Calculated properties

Task: estimate the PBEsol result for rhombohedral Y2C (space group R-3m) ((0001)-plane biaxial strain: -3%).
Answer: volume 21.2 Å³ per atom
In the lab, unstrained Y2C (R-3m) shows a volume of 22.71 Å³/atom (diffraction).